When Au2NaAg5 in Cmmm is calculated with PET-MAD-S 1.6 (machine-learned potential), the volume is 17.8 Å³ per atom.

We ran PET-OMat-S (machine-learned potential) on TiAg<sub>3</sub> in #194 and found that its volume is 17.6 Å³ per atom.

When WPd<sub>3</sub> in #139 is calculated with EAM (force field), the volume is 15.7 Å³ per atom.

When W<sub>3</sub>VSi<sub>2</sub>C<sub>6</sub> in #156 (pressure: 10 GPa) is calculated with mBEEF, the volume is 11.2 Å³ per atom.

When CaFe<sub>3</sub>ZnAl in #10 is calculated with DFT-PBEsol, the volume is 15.1 Å³ per atom.

When ordered SnS<sub>0.75</sub>Se<sub>0.25</sub> in #47 is calculated with HISS+SOC, the volume is 25.0 Å³ per atom.

When Sr<sub>2</sub>IrPdN<sub>2</sub> in #47 is calculated with SCAN+rVV10, the volume is 18.4 Å³ per atom.

We ran SevenNet-0+D3(BJ) (machine-learned potential) on α-N in Pa-3 (at 1.5 GPa) and found that its volume is 16.1 Å³ per atom.

When ordered CuGaTe<sub>1.5</sub>S<sub>0.5</sub> in #5 is calculated with PET-MAD-S 1.6 (machine-learned potential), the volume is 25.0 Å³ per atom.

When ordered Hf<sub>0.5</sub>Ti<sub>0.5</sub>O<sub>2</sub> in #13 is calculated with DFT-r2SCAN, the volume is 12.7 Å³ per atom.

When LaAgMgGa4 in P4/mmm is calculated with DFT-HSE06, the volume is 21.4 Å³ per atom.

We ran rev-vdW-DF2 on K2GeClBr3 in Immm and found that its volume is 33.7 Å³ per atom.

When NaAcPb2Se2S2 in Imm2 is calculated with DFT-PBEsol, the volume is 27.4 Å³ per atom.

We ran Stillinger-Weber (force field) on tiemannite (HgSe) (-0.5% [111] uniaxial strain) and found that its volume is 28.1 Å³ per atom. In experiments on unstrained HgSe (F-43m), the volume is 28.15 Å³/atom (diffraction).

We ran r2SCAN+SOC on Ba<sub>2</sub>SiS<sub>4</sub> in #11 and found that its volume is 27.3 Å³ per atom.

We ran MS1 on TiTa<sub>2</sub>Cr in #123 and found that its volume is 15.9 Å³ per atom.

We ran optPBE-vdW on SrCuAgTe<sub>2</sub> in #119 and found that its volume is 26.9 Å³ per atom.

When TaWRu<sub>4</sub>Ag<sub>2</sub> in #12 is calculated with DFT-HSE06, the volume is 14.7 Å³ per atom.

When MgLiTe<sub>2</sub> in #38 is calculated with PET-MAD-S 1.6 (machine-learned potential), the volume is 28.5 Å³ per atom.

We ran DFT-r2SCAN on ordered Ba<sub>0.75</sub>Ca<sub>0.25</sub>Te in #65 ((001) in-plane biaxial strain of -2%) and found that its volume is 40.1 Å³ per atom.

When ZrRu<sub>2</sub>Si in #225 (pressure: 6 GPa) is calculated with AM05, the volume is 14.1 Å³ per atom.

When ordered GaAs<sub>0.25</sub>P<sub>0.75</sub> in #121 is calculated with r2SCAN-L, the volume is 20.8 Å³ per atom.

When TiNbCu in #129 is calculated with optPBE-vdW, the volume is 15.8 Å³ per atom.

We ran DFT-PBEsol on B19 WIr in #51 and found that its volume is 14.7 Å³ per atom. Experimentally, WIr (Pmma) has a volume of 14.78 Å³/atom (diffraction).

When PbTa<sub>2</sub>O<sub>6</sub> in #123 is calculated with r2SCANh, the volume is 13.8 Å³ per atom.

We ran DFT-PBEsol on beta-MoB2 in R-3m (at 10 GPa) and found that its volume is 8.7 Å³ per atom. When MoB2 (P6/mmm) at ambient pressure is measured, the volume is 8.36 Å³/atom (diffraction).

When ordered Ti<sub>0.5</sub>Zr<sub>0.5</sub>Zn in #123 is calculated with DFT-HSE06, the volume is 16.9 Å³ per atom.

We ran HSE03 on V<sub>4</sub>Pd in #69 and found that its volume is 13.4 Å³ per atom.

When InGa<sub>2</sub>PSb<sub>2</sub> in #156 (pressure: 2 GPa) is calculated with PET-OMat-S (machine-learned potential), the volume is 27.8 Å³ per atom.

When ordered In<sub>0.2</sub>Al<sub>0.8</sub>As<sub>0.6</sub>Sb<sub>0.4</sub> in #44 is calculated with DFT-r2SCAN, the volume is 26.5 Å³ per atom.

When ordered Mg<sub>0.5</sub>Cd<sub>0.5</sub>Te in #115 ((001) in-plane biaxial strain of -1.2%) is calculated with PBEsol+D3, the volume is 33.0 Å³ per atom.

We ran DFT-r2SCAN on MnVCo<sub>6</sub>Si<sub>4</sub> in #12 and found that its volume is 10.9 Å³ per atom.